First-principles data

Within r²SCAN, Mn5Ni2GaSn (space group P3m1) (remark: the magnetic order is undecided) is found to have a largest atomic moment of 3.76 μB, a magnetisation of 0.00 T, a size of the spin polarisation at Fermi level of 0.0 % and a lead of parallel spins over the best other order of -140 meV per magnetic atom. Within r²SCAN, MnNNi (space group P4/mmm) is found to have a largest atomic moment of 3.07 μB, a magnetisation of 0.00 T, a size of the spin polarisation at Fermi level of 0.0 % and a lead of parallel spins over the best other order of -88.1 meV per magnetic atom. Cr2O3 (space group R-3c) was studied in r2SCAN+U, where its largest atomic moment equals 2.40 μB, its magnetisation equals 0.00 T and its lead of parallel spins over the best other order equals -46.1 meV per magnetic atom. As measured, it has an ordered moment of 2.76 μB (for Cr, extrapolated to 0 K). AsCr2NdO (space group I41/amd) was studied in r²SCAN (remark: 4f moments left out), where its largest atomic moment equals 2.85 μB, its magnetisation equals 0.00 T, its size of the spin polarisation at Fermi level equals 0.0 % and its lead of parallel spins over the best other order equals -418 meV per magnetic atom. Within r²SCAN, HLaMnSi (space group P4/nmm) is found to have a largest atomic moment of 3.64 μB, a magnetisation of 0.00 T, a size of the spin polarisation at Fermi level of 0.0 % and a lead of parallel spins over the best other order of -277 meV per magnetic atom. Within r²SCAN, Al5Co4Mn6 (space group I4/mmm) (remark: the magnetic order is undecided) is found to have a largest atomic moment of 3.79 μB, a magnetisation of 0.00 T and a size of the spin polarisation at Fermi level of 0.0 %. Be3Co13Mn2Si2 (space group I4/mmm) was studied in r²SCAN, where its largest atomic moment equals 3.06 μB, its magnetisation equals 1.40 T, its size of the spin polarisation at Fermi level equals 31 % and its lead of parallel spins over the best other order equals 82 meV per magnetic atom. hexagonal GaMnNi was studied in r²SCAN, where its largest atomic moment equals 3.76 μB, its magnetisation equals 1.19 T, its size of the spin polarisation at Fermi level equals 3 % and its lead of parallel spins over the best other order equals 32 meV per magnetic atom. Within r2SCAN+U, LiNbO3-type gallium iron oxide is found to have a largest atomic moment of 3.93 μB, a magnetisation of 0.00 T and a lead of parallel spins over the best other order of -148 meV per magnetic atom. Measurements on FeGaO3 (Pc2_1n, Pna21) find an ordered moment of 4.5 μB (for Fe, Fe2 site). Measurements on FeGaO3 (orthorhombic Pc2_1n, Pna21) find a saturation moment per atom of 0.09 μB (ceramic, 5 K, vibrating sample magnetometry). Within r²SCAN, CsCl-type MnRh (remark: the magnetic order is undecided) is found to have a largest atomic moment of 3.89 μB, a magnetisation of 0.00 T, a size of the spin polarisation at Fermi level of 0.0 % and a lead of parallel spins over the best other order of -0.6 meV per magnetic atom. Experiment gives MnRh (tetragonal CuAu (L1_0) type, P4/mmm) an ordered moment of 2.3 μB (for Mn, 77 K, neutron diffraction). Within r²SCAN, Mn8Na2O9 (space group I-4m2) is found to have a largest atomic moment of 3.91 μB, a magnetisation of 0.00 T and a lead of parallel spins over the best other order of -244 meV per magnetic atom. MnGe (manganese monogermanide) (space group P213) was studied in r²SCAN, where its largest atomic moment equals 3.19 μB, its magnetisation equals 0.00 T, its size of the spin polarisation at Fermi level equals 0.0 % and its lead of parallel spins over the best other order equals -19 meV per magnetic atom. As measured, it has an ordered moment of 1.83 μB (B20 cubic, for Mn, 10 K, neutron powder diffraction) and a saturation moment per atom of 0.95 μB (B20, in a saturating field, 5 K, approximate; field-induced technical saturation above about 13 T, helimagnet, magnetization curves). Within r2SCAN+U, Cl6Cr2Mn (space group P42/mmc) (remark: the magnetic order is undecided) is found to have a largest atomic moment of 4.42 μB, a magnetisation of 0.13 T and a lead of parallel spins over the best other order of -3 meV per magnetic atom. FeNNi (space group P4/mmm) was studied in r²SCAN, where its largest atomic moment equals 2.65 μB, its magnetisation equals 1.15 T and its size of the spin polarisation at Fermi level equals 24 %. NaFeO2 (sodium ferrite) (space group I-42d) was studied in r²SCAN, where its largest atomic moment equals 3.52 μB, its magnetisation equals 0.00 T and its lead of parallel spins over the best other order equals -411 meV per magnetic atom. Experimentally, NaFeO2 (R-3m) has a saturation moment per atom of 1.25 μB (in a saturating field, pulsed-field magnetization to 25 T). Experimentally, NaFeO2 (β, Pna21) has an ordered moment of 4.2 μB (for Fe, 290 K). Within r²SCAN, Sr2Mn3FeAs4 (space group Cm) is found to have a largest atomic moment of 4.07 μB, a magnetisation of 0.00 T and a lead of parallel spins over the best other order of -277 meV per magnetic atom. CrFe3O6 (space group R32) was studied in r2SCAN+U, where its largest atomic moment equals 3.91 μB, its magnetisation equals 0.00 T and its lead of parallel spins over the best other order equals -187 meV per magnetic atom. K2MnCl6 (space group Fm-3m) was studied in r2SCAN+U, where its largest atomic moment equals 3.16 μB, its magnetisation equals 0.00 T and its lead of parallel spins over the best other order equals -4 meV per magnetic atom. Within PBE, full-Heusler AlCo2Mn is found to have a largest atomic moment of 2.60 μB, a magnetisation of 1.01 T, a size of the spin polarisation at Fermi level of 82 % and a lead of parallel spins over the best other order of 84 meV per magnetic atom. In experiments on it, the saturation magnetisation is 0.988 T (bulk).